Simulation summary

PBE+D3(BJ) gives a nanosheet of ordered PtSSe₀.₅Te₀.₅ in P3m1, #156 (1 layer) a computed direct band gap of 0.878 eV. DFT-PBEsol predicts that the (11-20) surface of InGa2As2Sb in P3m1 (8.4 Å film) has a computed direct band gap of 0.918 eV. HSE06@PBE predicts that the (0001) corundum-type indium oxide surface (7.3 Å film) has a computed direct band gap of 2.961 eV. Experiment gives bulk In2O3 (Ia-3) an optical gap of 3.7 eV (roughly, the onset of strong absorption, above a weak onset, at an unstated temperature). HSE06@PBE predicts that the (100) ordered AlP₀.₈As₀.₂ surface in Imm2, #44 (7.8 Å film) has a computed direct band gap of 2.203 eV. HSEsol gives a nanosheet of Bi₃SbTe₆ in Cm, #8 (1 layer) a computed direct band gap of 1.523 eV. DFT-r2SCAN predicts that a nanosheet of molybdenum trioxide-II (2 layers) has a computed direct band gap of 3.133 eV. In the lab, MoO3 (orthorhombic alpha-MoO3, Pnma) shows a smallest direct gap of 3.2 eV (nanostructure, diffuse reflectance spectroscopy). DFT-PBEsol gives ordered Ge₀.₅Si₀.₅O₂ in P4̄2₁m, #113 a computed direct band gap of 2.385 eV. revPBE+D3(BJ) predicts that a thin film exposing the (110) face of zinc telluride (about 9 Å thick) has a computed direct band gap of 1.829 eV.